* HfFe6Ge6 (#191): DFT-PBE lattice constant a 5.053 Å, lattice constant c 8.082 Å, density 8.822 g/cm³, mean distance to the nearest neighbour 2.518 Å; vs measured: a = 5.045, c = 8.032 Å (X-ray diffraction)
* MnFe7B4 (#35), +2.4% biaxial strain in the (001) plane: DFT-PBE computed band gap 0.00 eV
* CrSBr (Pmmn), +1.6% uniaxial strain along [001]: LDA (VWN) magnetic moment 1.00 μB per atom; vs measured: unstrained CrSBr (orthorhombic layered van der Waals, Pmmn): saturation moment per atom 0.9167 μB (single crystal, in a saturating field, magnetization)
* GeBi2Te4, sheet: DFT-PBE (remark: doubtful) electron affinity 4.29 eV
* SnZrTi2O8 (P-4m2): DFT-PBEsol electron effective mass 1.16 electron masses
* Ge3SnO8 (P2/m): DFT-PBEsol volume 10.1 Å³ per atom
* Ag (R-3m): MACE-MPA-0 (machine-learned potential) (remark: without LO-TO splitting) highest zone-center phonon 130 cm⁻¹
* LiNaO (P4/nmm), -0.8% biaxial strain in the (001) plane: DFT-PBEsol lattice constant a 3.337 Å, lattice constant c 5.372 Å, density 2.550 g/cm³, mean distance to the nearest neighbour 2.116 Å, shortest distance from Na to its first shell of neighbours 2.376 Å, longest distance from Na to its first shell of neighbours 2.996 Å
* L10 VIr (P4/mmm): DFT-PBE (remark: without LO-TO splitting) highest zone-center phonon 238 cm⁻¹
* Cd6S3Se2Te (Cm): Stillinger-Weber (force field) lowest optical phonon at the zone centre (negative if imaginary) 65.06 cm⁻¹
* KScSn2O6 (#123): DFT-HSE06 computed band gap 3.24 eV
* Sn3GeO8 (C2/m), +3% biaxial strain in the (010) plane: DFT-PBEsol electron effective mass 0.18 electron masses
* ordered Sr0.5Ca0.5O (#62): r2SCAN+D3(BJ) (remark: doubtful: it includes the strain energy of another functional's geometry) energy relative to the P-6m2 structure -20.18 meV/atom
* Cu2Sb2Se5, atomically thin sheet: DFT-PBE work function 4.98 eV
* PtPdSi2 (#26), +3% biaxial strain in the (001) plane: DFT-PBEsol lattice constant a 3.647 Å, lattice constant b 6.190 Å, lattice constant c 5.421 Å, density 9.706 g/cm³, mean distance to the nearest neighbour 2.430 Å, shortest distance from Pt to its first shell of neighbours 2.417 Å
* ordered WS1.75Se0.25 (#6), +1% uniaxial strain along [010]: PBE+D3(BJ) (remark: doubtful) electron effective mass 0.64 electron masses
* HfTaSi2 (#47): PET-OMat-S (machine-learned potential) formation energy -0.32 eV per atom
* SnGaSbS4 (#119): DFT-PBEsol formation energy -0.33 eV per atom
* ordered Sc0.5Al0.5N (#123), +1% biaxial strain in the (001) plane: PET-MAD-S 1.6 (machine-learned potential) volume 10.1 Å³ per atom
* ZrSn3S4Se4 (#156), +1.2% biaxial strain in the (0001) plane: optB86b-vdW (remark: doubtful: the gap is so narrow that the bands may be inverted) electron effective mass 0.48 electron masses
* Ti4C3N (#166), -2.4% biaxial strain in the (0001) plane: CHGNet 0.3.0 (machine-learned potential) volume 9.8 Å³ per atom
* ordered SnSe0.5Te0.5 (#166): SCAN volume 29.4 Å³ per atom
* SrHfO3 (#74): PW91 (remark: doubtful: it includes the strain energy of another functional's geometry) energy relative to the I4/mcm structure -4.60 meV/atom
* Fe2WMoO8 (#3), +0.8% biaxial strain in the (010) plane: DFT-PBE volume 11.2 Å³ per atom
* ScTaO4 (Cmmm): DFT-PBE (remark: without LO-TO splitting) highest zone-center phonon 791 cm⁻¹
* ordered Ga0.75Al0.25As (#156), +1.5% uniaxial strain along [0001]: DFT-PBEsol volume 23.2 Å³ per atom
* wurtzite InN (#186), -1% uniaxial strain along [0001]: GFN1-xTB (tight binding) (remark: without LO-TO splitting) highest zone-center phonon 433 cm⁻¹; vs measured: InN (F-43m): highest zone-centre phonon 457 cm⁻¹ (film, Raman scattering)
* NaYF4 (#166), +1.5% uniaxial strain along [0001], other dimensions held: DFT-PBE energy relative to the unstrained cell 0.374 meV/atom, uniaxial stress, positive in tension 0.896 GPa
* HfSSe, atomically thin sheet: MACE-MPA-0 (machine-learned potential) mean in-plane Young's modulus of the sheet 65.01 N/m
* AlB2-type HfB2, +2.4% biaxial strain in the (0001) plane: MACE-MPA-0 (machine-learned potential) (remark: without LO-TO splitting) highest zone-center phonon 666 cm⁻¹
* InTaS2Se2, atomically thin sheet: DFT-PBE lattice constant a 3.666 Å, lattice constant b 6.888 Å, mean distance to the nearest neighbour 2.523 Å, height between the outermost atoms 3.131 Å
* CdF2, atomically thin sheet, +1.6% uniaxial strain along a shortest lattice vector: DFT-PBE electron affinity 4.92 eV